First-principles data

BiTi₂As₃ (Fmm2); BEEF-vdW; volume 19.2 Å³ per atom
AcSBr (P4/nmm); PBEsol; formation energy -2.25 eV per atom
ordered Ba₀.₇₅Ca₀.₂₅ (Fm3̄m); HSE03; volume 60.1 Å³ per atom
MnMg₄Se₂Te₃ (Imm2), constrained to the Cd₄MnSe₂Te₃ lattice; LDA; largest spin moment on one atom 4.247 μB
Ta6WPt (I4/mmm); HSE06; lowest optical phonon at the zone centre (negative if imaginary) 98.95 cm⁻¹
Al₂PdAg (Fm3̄m); LDA (remark: doubtful); mean Fermi velocity 12.88 10⁵ m/s
stannite Cu2HgGeTe4 (I-42m); PET-OMAD-S (machine-learned potential); shear modulus (Hill average) 18.14 GPa; Young's modulus (Hill average) 48.68 GPa; elastic constant C11 67.19 GPa; elastic constant C12 45.00 GPa; elastic constant C13 43.81 GPa; elastic constant C33 63.50 GPa
Rb2LaBiTe3S (Pm); HSE06; formation energy -1.24 eV per atom
ZnCa₂O₃ (P3̄m1); r2SCAN; density 4.372 g/cm³; mean distance to the nearest neighbour 2.284 Å; lattice constant a 3.284 Å; lattice constant c 7.870 Å; mean distance from the Zn site to its 6 nearest neighbours 2.220 Å
Ir3Au (R-3m), +2% biaxial strain in the (0001) plane, other dimensions held; r2SCAN; theoretical band gap 0.00 eV
cubic Mg₂Si, -1% (001) biaxial strain; HSE06; volume 20.8 Å³ per atom [lab value: unstrained Mg2Si (Fm-3m): volume = 21.22 Å³/atom (diffraction)]
BiIn (P4/nmm), shear strain of +0.75% between the [100] and [001] directions; HSEsol; lowest optical phonon at the zone centre (negative if imaginary) 42.76 cm⁻¹
CaSnO3 (R-3), -2% uniaxial strain along [11-20]; HSE06+BSE; refractive index at 589 nm with excitons 2.005
GaHfCo₂ (P4/mmm), (001)-plane biaxial strain: +3%, cell clamped out of plane; MACE-MPA-0 (machine-learned potential); energy relative to the unstrained cell 22.79 meV/atom; mean in-plane stress, positive in tension 8.340 GPa
Ru₂ZrSi₂ (I4/mmm); r2SCAN; density of states within about 0.2 eV of the Fermi level 0.342 states/eV per atom; Drude plasma energy (mean over directions) 5.146 eV; Drude plasma energy (in the basal plane) 4.519 eV; Drude plasma energy (along c) 6.212 eV; resistivity times mean free path, ρλ (mean over directions) 13.34 10⁻¹⁶ Ω m²; resistivity times mean free path, ρλ (in the basal plane) 16.14 10⁻¹⁶ Ω m²
GaTlSSe (P6₃mc), (0001)-plane biaxial strain: +3.6%, cell clamped out of plane; rVV10; theoretical smallest direct gap 0.270 eV
ordered CdSe₀.₈Te₀.₂ (R3m); Stillinger-Weber (force field); volume 28.9 Å³ per atom
beta-GaS; evGW0@r2SCAN; theoretical band gap 2.92 eV [lab value: band gap = 2.5 eV]
AlGaAgNi (F4̄3m), constrained to the NiCuGaAl lattice; PBEsol; density of states within about 0.2 eV of the Fermi level 0.217 states/eV per atom; mean Fermi velocity 11.12 10⁵ m/s; largest spin moment on one atom 0.000 μB; Drude plasma energy (mean over directions) 7.654 eV; resistivity times mean free path, ρλ (mean over directions) 9.410 10⁻¹⁶ Ω m²
GaHI (Immm); r2SCAN; hole mass (harmonic mean over directions) 0.407 m_e
C54 NbSi₂; r2SCAN (remark: without LO-TO splitting); highest zone-center phonon frequency 416 cm⁻¹
W₂VTi (F4̄3m); PBEsol; resistivity at 300 K 11.4 μΩ cm
ordered ZnS₀.₈Se₀.₂ (I4̄); Stillinger-Weber (force field); bulk modulus 79 GPa
Sr2MnTeO6 (I4/m); r2SCAN (remark: not the ground state); mean electron effective mass 0.41 electron masses
CdMg₂O₃ (P3̄m1); r2SCAN; elastic constant C33 324.0 GPa; elastic constant C44 80.67 GPa; Poisson's ratio (Hill average) 0.260; longitudinal speed of sound in a polycrystal 7.168 km/s; transverse speed of sound in a polycrystal 4.080 km/s; elastic Debye temperature 615.7 K
Ni₂AgMo (Pmm2), constrained to the MoRuNi₂ lattice; r2SCAN; theoretical band gap 0.00 eV
TiWNbO₉ (P3m1); PET-OMat-S (machine-learned potential); shear modulus (Hill average) 64.30 GPa; Young's modulus (Hill average) 168.6 GPa; elastic constant C11 231.8 GPa; elastic constant C12 88.86 GPa; elastic constant C13 126.9 GPa; elastic constant C33 190.9 GPa
NiCo₃Zr₈ (P422); LDA; density of states within about 0.4 eV of the Fermi level 1.193 states/eV per atom
NiO (R3̄m), uniaxial [112̄0] strain of -0.75%; MS0; net magnetic moment 0.00 μB per atom
Ru₂Al₃ (P3̄m1), constrained to the Al₃Ni₂ lattice; PBEsol; density of states within about 0.2 eV of the Fermi level 0.271 states/eV per atom
CsKSb2O4 (C2); SevenNet-l3i5+D3(BJ) (machine-learned potential) (remark: doubtful: it relaxed to a cell whose proportions differ from the given one's by over 8%); volume 21.9 Å³ per atom
AlGa₂BAs₄ (I4̄2m); GFN1-xTB (tight binding) (remark: without LO-TO splitting); highest zone-center phonon frequency 511 cm⁻¹